DFT results

- NiPtMnFe3 (P3m1, no. 156): MACE-MPA-0 (machine-learned potential) average volume per atom 12.6 Å^3/atom
- ordered Sn0.5Si0.5O2 (Cmmm, no. 65), (001) plane strained biaxially by +1%: rigid-ion Morse (force field) average volume per atom 10.2 Å^3/atom
- Ti2ScKO6 (I-42m, no. 121): MACE-MPA-0 (machine-learned potential) average volume per atom 11.2 Å^3/atom
- ordered Si0.5Ge0.5 (Cm, no. 8): PET-OMAD-S (machine-learned potential) average volume per atom 21.2 Å^3/atom
- chalcopyrite magnesium silicon nitride (I-42d, no. 122): GGA-PBE average volume per atom 10.8 Å^3/atom
- Mn2AsBr (P3m1, no. 156), at 2 gigapascals: LDA (remark: doubtful: it relaxed to a cell whose proportions differ from the given one's by over 8%) average volume per atom 18.8 Å^3/atom
- nickel monoaluminide (R-3m, no. 166): MEAM (force field) average volume per atom 12.8 Å^3/atom; vs experiment: NiAl (Pm-3m): volume = 11.96 Å³/atom (diffraction)
- ordered W0.75Mo0.25S1.25Se0.75 (Pm, no. 6), at 2 gigapascals: rev-vdW-DF2 average volume per atom 18.3 Å^3/atom
- Nb2Ti5C3N4 (R3m, no. 160), at 4 gigapascals: GGA-PBE average volume per atom 10.0 Å^3/atom
- AuIn2Sb3 (Imm2, no. 44): GGA-PBE average volume per atom 34.7 Å^3/atom
- Cd6ZnSeTe6 (Cm): PET-OMAD-S (machine-learned potential) average volume per atom 32.4 Å^3/atom
- ordered Ga0.5Al0.5As0.5Sb0.5 (R3m, no. 160): PBE+D3(BJ) average volume per atom 26.2 Å^3/atom
- Sr4As2O (I4/mmm, no. 139): SevenNet-l3i5+D3(BJ) (machine-learned potential) average volume per atom 27.0 Å^3/atom
- Ti3TaSi3Ge (Pm, no. 6): GGA-PBEsol average volume per atom 14.9 Å^3/atom
- ordered Hg0.5Cd0.5Se0.5Te0.5 (Pmm2, no. 25): LDA average volume per atom 30.2 Å^3/atom
- vanadium dioxide(B) (C2/m, no. 12), uniaxially strained by -1% along [100]: GGA-PBEsol average volume per atom 11.0 Å^3/atom; vs experiment: unstrained VO2 (C2/m): volume = 11.42 Å³/atom (diffraction)
- ordered In0.2Ga0.4Al0.4As (I-4m2, no. 119), (001) plane strained biaxially by +2%: revPBE average volume per atom 26.3 Å^3/atom
- Al2NP (P3m1, no. 156): LDA average volume per atom 14.7 Å^3/atom
- CrFeAl2Ge2 (P-4m2), +1% biaxial strain in the (100) plane: PET-OMat-S (machine-learned potential) average volume per atom 15.2 Å^3/atom
- ordered Ga0.5Al0.5P (P-4m2, no. 115), at 4.5 gigapascals: r²SCAN average volume per atom 19.5 Å^3/atom
- tin tetrachloride (C2/c, no. 15): optB88-vdW average volume per atom 26.9 Å^3/atom
- NiTi5BSi2 (Amm2, no. 38): CHGNet 0.3.0 (machine-learned potential) average volume per atom 13.9 Å^3/atom
- AlGa5Sb6 (P3m1, no. 156), (11-20) plane strained biaxially by -1.5%: r²SCAN average volume per atom 28.3 Å^3/atom
- HfNbO4 (R-3m): GGA-PBE average volume per atom 10.7 Å^3/atom